| Formula | Space group | Functional | Remark | Calculated bandgap energy [eV] | measured |
|---|---|---|---|---|---|
| TmAlO3 | Pnma | HSE06 | 4f levels left out | 7.89 | - |
| stannite-type Cu2HgSnTe4 | - | HSE06 with spin-orbit coupling | - | 0.11 | - |
| bismuth hafnium zirconium oxide Bi16HfZr7O40 | #8 | r2SCANh | - | 2.50 | - |
| alpha-PbO2 | #60 | HSE06 | - | 0.28 | PbO2 (β, P42/mnm): optical gap 1.7 eV |
| ZnGe15Si16S48 | #1 | HSE06 | - | 2.94 | - |
| Sm3Au3Sb4 | I-43d | r2SCANh | 4f levels left out | 1.07 | - |
| zircon-type LuCrO4 | - | r2SCANh | - | 1.26 | - |
| niobium carbide Nb3C2 | #70 | r2SCAN | - | 0.00 | - |
| ruthenium germanide RuGe | #198 | HSE06+D3 | - | 0.61 | band gap 0.15 eV (B20 cubic, ceramic, electrical resistivity) |
| Co-In compound CoIn4 | #123 | r2SCAN | - | 0.00 | - |
| ZnInAsSe | #160 | HSE06 | - | 0.98 | - |
| Si2BP | #122 | r2SCAN | - | 0.55 | - |
| CuGaGeTe4 | #82 | HSE06 | - | 0.87 | - |
| scheelite-type HfGeO4 | - | HSE06 | - | 6.22 | - |
| Ni(C2H3N)2Br2·4H2O | #14 | HSE06 | - | 5.53 | - |
| hafnium titanium ruthenium oxide Hf8Ti15RuO48 | #1 | HSE06 | - | 2.39 | - |